Computed values

We ran DFT-PBEsol on Ni3Sn4 [C2/m] and found that its length of lattice vector a is 12.11 Å, its lattice constant b is 4.038 Å, its cell length c is 5.185 Å, its theoretical density is 8.839 g/cc, its mean nearest-neighbour (NN) spacing is 2.570 Å and its cell angle beta (conventional cell) is 105.3 degrees. When it is measured, a = 12.214, b = 4.06, c = 5.219 Å (diffraction, on the paper's own axes) and the density is 8.65 g/cm³ (298 K).

When Cs2PdCl6 [Fm-3m] is calculated with DFT-PBEsol (remark: doubtful), the direction-averaged hole mass mh (harmonic mean) is 1.923 m0.

When GeBi4Te7 [P-3m1] (+3.6% [11-20] uniaxial strain) is calculated with DFT (LDA), the theoretical Eg^dir is 0.204 eV. Measurements on unstrained GeBi4Te7 (P-3m1) find a band gap of 0.21 eV (electrical resistivity).

We ran DFT-PBEsol on MgInAlO4 [R3m] (-1.2% uniaxial strain along [0001]) and found that its mean strain normal to the load axis is 0.367 %.

We ran DFT (LDA) on Bi2RuAlO6 [Fm-3m] (at 2 GPa) (remark: doubtful) and found that its largest local magnetic moment (spin contribution) is 0.004 μ_B.

We ran DFT-PBE on CrIrSi [Pnma] and found that its length of lattice vector a is 6.113 Å, its lattice constant b is 3.869 Å and its cell length c is 7.110 Å.

We ran DFT-PBE on La3ScO6 [P3m1] (on the lattice of La3YO6) (remark: doubtful) and found that its direction-averaged hole mass mh (harmonic mean) is 4.259 m0.

When Sn4S2SeTe [Pm] (+0.5% biaxial strain parallel to (100)) is calculated with rev-vdW-DF2, the longest S–neighbour distance in the first coordination sphere is 2.719 Å and the lattice strain perpendicular to the (100) planes is -0.628 %.

When Sc3InAl3N7 [I4mm] is calculated with DFT-PBEsol (remark: without LO-TO splitting), the highest Γ-point phonon frequency is 831 1/cm.

When ordered Si0.25Ge0.75C [P-43m] (-1.5% biaxial strain parallel to (111)) is calculated with GFN1-xTB (tight binding), the theoretical Eg^dir is 2.974 eV.

When ordered Sc0.6In0.4N [R-3m] (+1.5% biaxial strain parallel to (0001)) is calculated with MACE-MPA-0+D3(BJ) (machine-learned potential), the lowest Γ-point phonon frequency excluding acoustic modes (imaginary reported as negative) is 75.04 1/cm.

When GeSiO4 [I-4] (-3% uniaxial strain along [100]) is calculated with PBE0@PBE, the theoretical Eg^dir is 7.396 eV.

When Nb2SiN [P4/mmm] is calculated with DFT-PBE, the Debye temperature from elastic constants is 515.4 K.

We ran PBE+U on PbTi2SnO6 [P4/mmm] (at 3 GPa) and found that its direction-averaged hole mass mh (harmonic mean) is 0.395 m0.

When Hf3NbS8 [P2/m] is calculated with DFT-PBE, the electronic density of states near the Fermi level (within about 0.4 eV) is 0.249 states/eV per atom.

We ran DFT-PBE on HgCd2SeTe2 [I-4m2] (remark: without LO-TO splitting) and found that its highest Γ-point phonon frequency is 153 1/cm.

When Hf5CuSn3 [P63/mcm] (at 8 GPa) is calculated with DFT-PBE, the theoretical bandgap energy is 0.00 eV.

When Mg3SSeTe [Imm2] is calculated with DFT-PBE, the Debye temperature from elastic constants is 250.4 K.

We ran DFT-PBEsol on ordered GaSb0.25As0.75 [P-43m] (+1.5% [110] uniaxial strain) and found that its theoretical density is 5.342 g/cc, its mean nearest-neighbour (NN) spacing is 2.490 Å, its shortest Ga–neighbor distance in the first coordination shell is 2.476 Å, its longest Ga–neighbour distance in the first coordination sphere is 2.598 Å and its mean strain normal to the load axis is -0.361 %.

When SrInSn [P63/mmc] is calculated with PBEsol+D3(BJ) (remark: doubtful: it includes the strain energy of another functional's geometry), the formation energy from the elements is -0.57 eV per atom.

We ran SevenNet-l3i5 (machine-learned potential) on RuVCN [P63mc] (remark: without LO-TO splitting) and found that its highest Γ-point phonon frequency is 923 1/cm.

We ran PBEsol+D3(BJ) on monoclinic NaN3 and found that its direction-averaged hole mass mh (harmonic mean) is 2.288 m0.

When α-Sr2VO4 [I4/mmm] is calculated with LAK, the electronic density of states near the Fermi level (within about 0.2 eV) is 0.271 states/eV per atom, the electron spin polarization in an energy window around EF is 98.48 % and the largest local magnetic moment (spin contribution) is 0.994 μ_B.

We ran DFT-PBEsol on IrCoSi2 [P21] (remark: without LO-TO splitting) and found that its highest Γ-point phonon frequency is 423 1/cm.

We ran DFT-PBE on a nanosheet of ordered W0.5Mo0.5O3 (+2% in-plane uniaxial strain perpendicular to the shortest lattice vector, other dimensions fixed) and found that its theoretical bandgap energy is 1.64 eV.

When WVS4 [P-6m2] is calculated with DFT-PBEsol, the magnetic moment is 0.07 μB/atom.

We ran MACE-MPA-0 (machine-learned potential) on hexagonal WO3 [P6/mmm] and found that its average volume per atom is 15.7 Å³ per atom. Measurements on it find a volume of 14.99 Å³/atom (diffraction).

We ran GFN1-xTB (tight binding) on SiGe7 [P-43m] (-1% biaxial strain in the (110) plane) and found that its lowest Γ-point phonon frequency excluding acoustic modes (imaginary reported as negative) is 56.25 1/cm.

We ran WC on GePSe3 [C2/m] and found that its conduction-band effective mass is 0.19 m0.

We ran rigid-ion Morse (force field) on MgZn2O3 [Cmc21] (-3% biaxial strain parallel to (001)) and found that its strain energy per atom is 12.53 meV/atom and its average in-plane stress (tensile positive) is -5.974 GPa.

We ran r²SCAN+SOC on rock-salt YSb [Fm-3m] and found that its average volume per atom is 29.9 Å³ per atom. Experiment gives YSb (Fm-3m) a volume of 29.28 Å³/atom (diffraction).

We ran r²SCAN+D4 on a sheet of Sb2AsPO8 (remark: doubtful) and found that its direction-averaged hole mass mh (harmonic mean) is 0.870 m0.